Q: What does HSE06@PBE give for HfSnO4 in Cmmm?
A: The calculated smallest direct gap is 3.909 eV.

Q: What does LDA (VWN) give for Sc5InN6 in C2/m?
A: The calculated smallest direct gap is 0.431 eV.

Task: estimate the r2SCAN meta-GGA result for SnGe3Si2N8 in Pm.
Answer: calculated smallest direct gap 2.783 eV

Q: What does DFT (PBEsol) give for CaSc2Sn2 in P4mm (remark: doubtful: the gap is so narrow that the bands may be crossed or inverted)?
A: The calculated smallest direct gap is 0.262 eV.

Q: What does HSE06@PBE give for Mg3Zn5S8 in Pm?
A: The calculated smallest direct gap is 3.500 eV.

Task: estimate the HSE06@PBE result for PbHg4S5 in Imm2 (-2% biaxial strain in the (100) plane).
Answer: calculated smallest direct gap 1.436 eV

Q: What does HSE06@PBE give for GeSi2N4 in Imma ([010], [001] shear strain component = +1.12%)?
A: The calculated smallest direct gap is 3.146 eV.

Task: estimate the DFT (PBE) result for Ga3P2As in P3m1.
Answer: calculated smallest direct gap 1.305 eV

Task: estimate the HSE06 hybrid DFT result for YSc2In2N5 in Imm2 (-2% biaxial strain in the (001) plane).
Answer: calculated smallest direct gap 1.919 eV

Measurements on Zr3N4 (cubic Th3P4 type, I-43d) find a band gap of 1.6 eV (direct; spectroscopy combined with theory, soft X-ray spectroscopy).
Q: What does HSE06@PBE give for Zr3N4 in I-43d?
A: The calculated smallest direct gap is 2.872 eV.

Task: estimate the DFT-LDA result for BiGe2InTe5 in P3m1 (remark: doubtful: the gap is so narrow that the bands may be crossed or inverted).
Answer: calculated smallest direct gap 0.588 eV

Task: estimate the HSE06@PBE result for PtSTe in F-43m.
Answer: calculated smallest direct gap 1.279 eV

Q: What does HSE06@PBE give for C3Si in P-4m2?
A: The calculated smallest direct gap is 2.917 eV.

Measurements on BaZrO3 (Pm-3m) find a smallest direct gap of 5.3 eV (cubic perovskite, Gamma-Gamma).
Task: estimate the GW (G₀W₀@PBE) result for cubic BaZrO3 in Pm-3m (initial symmetry R3m).
Answer: calculated smallest direct gap 4.789 eV

Q: What does HSE06@PBE give for PbSi2N4 in I-42d?
A: The calculated smallest direct gap is 2.109 eV.

Q: What does HSE06@PBE give for MgAg6Cl8 in Fm-3m?
A: The calculated smallest direct gap is 2.623 eV.

In experiments on BN (hexagonal (h-BN), P63/mmc), the smallest direct gap is 6.4 eV (film, 300 K, photocurrent spectroscopy).
Q: What does HSE06@PBE give for h-BN in P6_3/mmc ((0001) plane strained biaxially by -1.5%)?
A: The calculated smallest direct gap is 4.987 eV.

Q: What does HSE06@PBE give for Al2B4N3P3 in Amm2?
A: The calculated smallest direct gap is 2.070 eV.

Q: What does HSE06@PBE give for Al4PAs2Sb in Pmm2 (uniaxially strained by -0.5% along [001])?
A: The calculated smallest direct gap is 1.618 eV.

Task: estimate the B3LYP result for Sn2Si3Ge5 in I-4m2 (-2.4% uniaxial strain along [110], other dimensions held).
Answer: calculated smallest direct gap 1.113 eV

Q: What does DFT (PBEsol) give for Sc2InAlN4 in P2/m?
A: The calculated smallest direct gap is 1.433 eV.

Q: What does HSE06@PBE give for Sr2SnS4 in Ama2 (uniaxially strained by -2% along [100])?
A: The calculated smallest direct gap is 3.540 eV.

Task: estimate the vdW-DF-C09 result for AlB3N3P in Cm.
Answer: calculated smallest direct gap 1.350 eV

Task: estimate the DFT (PBEsol) result for InGaAl4N6 in Cm (-2.25% uniaxial strain along [010]).
Answer: calculated smallest direct gap 2.257 eV

As measured, GaAl2N3 (alloy, P63mc) has a band gap of 4.87 eV (film, optical transmittance and reflectance).
Q: What does HSE06@PBE give for GaAl2N3 in Immm (+1.6% axial strain along [100] at fixed cross-section)?
A: The calculated smallest direct gap is 4.046 eV.

Q: What does DFT-LDA give for a sheet of ScTeCl (+3.6% uniaxial strain in its plane, at right angles to a shortest lattice vector, other dimensions held)?
A: The calculated smallest direct gap is 2.149 eV.

Measurements on PbSnO3 (Fd-3m) find a band gap of 2.8 eV (powder, UV-vis diffuse reflectance).
Task: estimate the HSEsol result for PbSnO3 in P4mm.
Answer: calculated smallest direct gap 3.833 eV

Q: What does optB88-vdW give for CsRbCu2Hf2N4 in I-42m ((001) in-plane biaxial strain of +1.5%, no out-of-plane cell relaxation)?
A: The calculated smallest direct gap is 0.745 eV.

Task: estimate the DFT (PBEsol) result for Sr2ZrSnO6 in P4/mmm (in the unit cell of Sr2TiSnO6).
Answer: calculated smallest direct gap 3.809 eV

Q: What does PBE0@PBE give for Cd4S3Te in Amm2?
A: The calculated smallest direct gap is 1.709 eV.

Task: estimate the PBE0@PBE result for CaMg2Sb2 in P-3m1 ((10-10) plane strained biaxially by +1.2%).
Answer: calculated smallest direct gap 2.674 eV

Q: What does PBEsol+D3(BJ) give for Ga4TeSeS2 in P3m1 (-2% biaxial strain in the (0001) plane)?
A: The calculated smallest direct gap is 0.270 eV.